DFT results

MoBe2 [Fd-3m], (211) surface plane by PBEsol -> surface energy 3.4 J/m²
ordered ZnTe0.75Se0.25 [P-43m] by r2SCAN+rVV10 -> shear modulus 26 GPa, Young's modulus 68 GPa
Li16Zn8Al16Se39 [P1] by r2SCAN+rVV10 -> energy above competing phases 38 meV/atom
Cs2MgBeAs2 [Ibam], (010) surface plane by band alignment in G0W0 (on r2SCAN's bands) -> ionisation energy by G0W0 2.03 eV, electron affinity by G0W0 at the most stable face 0.07 eV
Ra2InPaO6 [P4/mmm], (110) surface plane by r2SCAN -> surface energy 1.1 J/m²
Li6PuZr2N6 [P-31m] by r2SCAN -> bulk modulus 135 GPa
K2Ca4Si8O21 [P-1] by DD-r2SCANH -> excess of the least direct gap over the band gap by DD-r2SCANH 0.02 eV
ScTi2N3 [P4/nmm], (111) surface plane by r2SCAN -> surface energy 1.5 J/m²
BeAl2SiO6 [Cmcm], (110) surface by r2SCAN -> ionization potential 7.3 eV
Zn2NF [I-42d] by r2SCAN+rVV10 -> volume 13 Å³ per atom
BiSiAsO5 [P-1] by r2SCAN -> net moment 0.0 μB per atom
Ba6Hf4O13 [P4/mmm], (001) surface plane by r2SCAN -> surface energy 0.5 J/m²
ordered In0.5Ga1.5O3 [P-1] by r2SCAN -> hole self-trapping energy 0.59 eV, depth of the self-trapped hole's level 1.64 eV
Sc3Co [Pnma] by r2SCAN -> energy of formation -0.1 eV per atom
K8Sr8PbSn7HCl38F [P1], neutral Sn vacancy, Sn-rich by r2SCAN -> defect formation energy -0.1 eV
Sc6Ni3Zn2 [I4/mmm] by r2SCAN -> energy of formation -0.4 eV per atom
Zr2TiO6 [P42/mnm] by r2SCAN -> density 5.01 g/cm³, energy above competing phases 66 meV/atom, cohesive energy 7.22 eV/atom
Cd2Al3S6 [I-43m] by r2SCAN+rVV10 -> bulk modulus 32 GPa
B2O3 [Pc] by r2SCAN -> bulk modulus 22 GPa [measured: B2O3 (Cmc21): bulk modulus = 169 GPa (powder, synchrotron X-ray diffraction in a diamond anvil cell)]
CaC3H3Br2 [P-3] by an optimally tuned hybrid (PBE-based, with a spin-orbit correction) -> calculated excess of the least direct gap over the band gap, by the optimally tuned hybrid 0.00 eV
Sb3Te2S2 [C2/m], (310) surface plane by r2SCAN+rVV10 -> work function 4.3 eV
Hg2Al4SnSiAs8 [C2] by r2SCAN+rVV10 -> binding energy of a hydrogen-like donor 6.1 meV, orbital radius of a hydrogen-like donor 82.9 Å, static permittivity that screens a point charge 14.1
TaWCN [P3m1] by r2SCAN -> net moment 0.0 μB per atom
Sr3AsCl3 [Pm-3m] by r2SCAN+rVV10 -> energy of formation -2.4 eV per atom
Cd5O2(PO4)2 [P21/c], (001) surface plane by r2SCAN+rVV10 -> surface energy 0.9 J/m²
Ag2Te2Se [R-3m], neutral Ag vacancy, Ag-rich by r2SCAN+rVV10 -> defect formation energy 0.4 eV
Be3AsN [R3c] by r2SCAN -> net moment 0.0 μB per atom
ScAg3Hg2 [P4/mmm] by r2SCAN -> volume 19 Å³ per atom
Ni12In2AlTe2 [I4mm] by PBEsol -> density 8.93 g/cm³, energy above competing phases 24 meV/atom, states at Fermi level 0.80 per eV per atom
CaMnO3 [R-3c] by r2SCAN+U -> volume 10 Å³ per atom
V5O8(PO4)3 [P-4] by HSE06 -> net moment 0.0 μB per atom
behierite (TaBO4) by r2SCAN -> bulk modulus 300 GPa